Simulation summary

Task: estimate the PET-OMat-S (machine-learned potential) result for orthorhombic Mg3Ni2Cu (Cmmm, No. 65) (remark: without LO-TO splitting).
Answer: highest zone-center phonon 299 cm-1

Q: What does MACE-MPA-0 (machine-learned potential) give for tetragonal Hf2Sn (I4/mcm, No. 140)?
A: The shear modulus (Hill average) is 49.11 GPa, the Young's modulus (Hill average) is 129.2 GPa, the elastic constant C11 is 171.8 GPa, the elastic constant C12 is 107.7 GPa, the elastic constant C13 is 74.81 GPa and the elastic constant C33 is 189.6 GPa.

Q: What does HSE give for tetragonal ZrZnAg (P4/nmm, No. 129)?
A: The density of states within about 0.2 eV of the Fermi level is 0.436 states/eV per atom, the shear modulus (Hill average) is 38.96 GPa, the Young's modulus (Hill average) is 103.0 GPa, the elastic constant C11 is 138.9 GPa, the elastic constant C12 is 58.00 GPa and the elastic constant C13 is 88.77 GPa.

Q: What does r²SCAN give for hexagonal Zn4S3O (P63mc, No. 186)?
A: The volume is 17.4 Å³/atom.

Q: What does r²SCAN give for SrMgCu2Zn2 (P-3m1)?
A: The formation energy is -0.17 eV/atom.

Q: What does HSE06+D3 give for orthorhombic SiHF3 (trifluorosilane) (Cmc21, No. 36) (P = 6 GPa)?
A: The calculated band gap is 10.20 eV.

As measured, Al (Fm-3m) has a volume of 16.41 Å³/atom (diffraction).
Task: estimate the HISS result for hcp aluminum.
Answer: volume 16.2 Å³/atom

Task: estimate the rSCAN result for orthorhombic ordered HfSn0.5Ge0.5O4 (Cmmm, No. 65).
Answer: hole mass (harmonic mean over directions) 1.732 m_e

Q: What does WC give for tetragonal Sr4PbS5 (I4/mmm, No. 139)?
A: The volume is 26.7 Å³/atom.

When unstrained MgSe (zincblende, F-43m) is measured, the band gap is 4.0 eV.
Q: What does DD-r²SCANH give for zinc blende magnesium selenide (+3% (110) biaxial strain)?
A: The calculated smallest direct gap is 4.055 eV.

Task: estimate the GGA-PBEsol result for Hg2Zn3S3Se2 (R3m).
Answer: elastic constant C44 19.64 GPa, Poisson's ratio (Hill average) 0.341, longitudinal speed of sound in a polycrystal 3.878 km/s, transverse speed of sound in a polycrystal 1.905 km/s and elastic Debye temperature 224.7 K

Q: What does vdW-DF-cx give for orthorhombic ordered Si0.5Ge0.5 (Pmma, No. 51)?
A: The energy relative to the zinc blende structure is -6.38 meV/atom.

Task: estimate the PBEsol+D3 result for monoclinic ordered Ba0.2Sr0.4Ca0.4Te (C2/m, No. 12).
Answer: formation energy -1.81 eV/atom

Q: What does GGA-PBEsol give for ilmenite-type magnesium metagermanate (R-3, No. 148) (-1% [0001] uniaxial strain)?
A: The energy relative to the unstrained cell is 0.802 meV/atom and the uniaxial stress, positive in tension is -2.618 GPa.

Q: What does optB88-vdW give for tetragonal SrAg2P (I-4m2, No. 119)?
A: The volume is 24.7 Å³/atom.

Task: estimate the PET-OMAD-S (machine-learned potential) result for trigonal Tl2SnSTe2 (P3m1, No. 156) (remark: without LO-TO splitting).
Answer: highest zone-center phonon 160 cm-1